First-principles data

Compound & Symmetry & Case & Functional & Remark & Result & experiment \\
\hline
TaIr₂Ga & P4/mmm & - & PBEsol & - & volume 14.6 Å³ per atom & - \\
In₂CoNiSb₂ & R3m & (10-10) biaxial strain, ε = +1% & r2SCAN & - & lattice constant c 21.63 Å; density 8.241 g/cm³; mean distance to the nearest neighbour 2.660 Å; shortest distance from Co to its first shell of neighbours 2.647 Å; longest distance from Co to its first shell of neighbours 2.680 Å; strain normal to the (10-10) plane -0.897 % & - \\
NbIr & P4/mmm & -1.5% uniaxial strain along [100] & PBEsol & without LO-TO splitting & highest zone-center phonon frequency 213 cm⁻¹ & - \\
NbCu & P4/mmm & - & MS2 & - & theoretical band gap 0.00 eV & - \\
Cu6InAl & P-6m2 & - & PET-OMAD-S (machine-learned potential) & - & volume 12.8 Å³ per atom & - \\
Ru2Co & P63/mmc & - & PBEsol+DMFT & - & theoretical band gap 0.00 eV & - \\
In₂Bi₂Se₅ & P-3m1 & ε_biax = -4.5% in the (0001) plane, all other strains zero & HSE06+D3(BJ) & - & theoretical band gap 0.00 eV & - \\
YSH & P6₃/mmc & (11-20) biaxial strain, ε = -1% & HSE06 & - & theoretical band gap 2.79 eV & - \\
BaSr₂MgSi₂O₈ & P-3m1 & - & MACE-MPA-0 (machine-learned potential) & - & lowest optical phonon at the zone centre (negative if imaginary) 43.55 cm⁻¹ & - \\
AlBP₂ & P-4m2 & P = 8 GPa & TPSSh & - & theoretical smallest direct gap 1.271 eV & - \\
Ba₄CuAu & P2/m & - & PET-MAD-S 1.6 (machine-learned potential) & - & highest zone-centre vibration of the computed cell 104.0 cm⁻¹; energy of mixing from Ba2Cu and Ba2Au in the I4/mmm structure -3.527 meV/atom & - \\
In₃BAsSb₃ & R3m & - & HSE06 & - & density of states within about 0.2 eV of the Fermi level 0.044 states/eV per atom & - \\
YScCu₂O₂Te₂ & P4mm & - & HSE06 & - & theoretical smallest direct gap 1.971 eV & - \\
Hg2Zn4S5Se & R3m & -1% biaxial strain in the (0001) plane & r2SCAN & without LO-TO splitting & highest zone-center phonon frequency 339 cm⁻¹ & - \\
InMnVBr₆ & P312 & - & r2SCAN & - & density of states within about 0.2 eV of the Fermi level 0.393 states/eV per atom; spin polarisation near the Fermi level 84.10 %; shear modulus (Hill average) 11.48 GPa; Young's modulus (Hill average) 29.12 GPa; elastic constant C11 48.84 GPa; elastic constant C12 20.49 GPa & - \\
Nb3CN2 & P-62m & - & r2SCAN+D3(BJ)-ATM & - & formation energy -1.04 eV per atom & - \\
ZrRh₂Li & P4/mmm & - & LDA & - & theoretical band gap 0.00 eV & - \\
Sr₂ZnIn₃ & Cm & using the Sr₂MgIn₃ cell parameters & r2SCAN & - & theoretical band gap 0.00 eV & - \\
Na₂CdS₂ & P3m1 & - & MS2 & - & theoretical band gap 1.48 eV & - \\
γ-TiAl & - & -3% [001] uniaxial strain & HSE06 & - & theoretical band gap 0.00 eV & unstrained TiAl (phase not stated): band gap 0 eV (metallic, no gap) \\
Rb₃WO₃F₃ & R3 & - & optB88-vdW & - & theoretical smallest direct gap 4.284 eV & - \\
V₂RhGa & P4/mmm & - & MS-PBEl & - & formation energy -0.42 eV per atom & - \\
Hf2TiAl & P4/mmm & - & PBEsol & - & resistivity times mean free path, ρλ (mean over directions) 13.38 10⁻¹⁶ Ω m²; resistivity times mean free path, ρλ (in the basal plane) 13.08 10⁻¹⁶ Ω m²; resistivity times mean free path, ρλ (along c) 14.03 10⁻¹⁶ Ω m²; Poisson's ratio (Hill average) 0.253; longitudinal speed of sound in a polycrystal 4.633 km/s; transverse speed of sound in a polycrystal 2.664 km/s & - \\
AgCuIn2Te4 & I-42m & +2% biaxial strain in the (001) plane & N12 & without LO-TO splitting & highest zone-center phonon frequency 164 cm⁻¹ & - \\
PdNiAuIn & Pmmm & ε_biax = -3% in the (001) plane, all other strains zero & r2SCAN & doubtful & mean Fermi velocity 4.628 10⁵ m/s & - \\
PbMn₂O₆ & P-31m & - & SOGGA & not the ground state & formation energy -1.47 eV per atom & - \\
SrAuP & Cmcm & - & CAM-B3LYP & - & theoretical band gap 1.94 eV & - \\
SiO₂ & P6₃22 & applied [11-20]–[1-100] shear of +2.25% & PBEsol & - & energy relative to the unstrained cell 1.013 meV/atom; shear stress 0.969 GPa & - \\
HgPb₃S₂Te₂ & Cm & - & PBEsol & - & density 7.307 g/cm³; mean distance to the nearest neighbour 2.844 Å; lattice constant a 8.310 Å; lattice constant b 4.787 Å; lattice constant c 13.34 Å; β of the conventional cell 102.0 ° & - \\
Cu2O & Pn-3m & +1.5% uniaxial strain along [110] & PET-OMat-S (machine-learned potential) & - & volume 13.1 Å³ per atom & unstrained Cu2O (Pn-3m): volume 12.96 Å³/atom (diffraction) \\
Fr₂RbBiF₆ & Fm-3m & - & PBEsol & - & mean electron effective mass 1.06 electron masses & - \\
Hg4SSeTe2 & P3m1 & - & Stillinger-Weber (force field) & without LO-TO splitting & highest zone-center phonon frequency 323 cm⁻¹ & - \\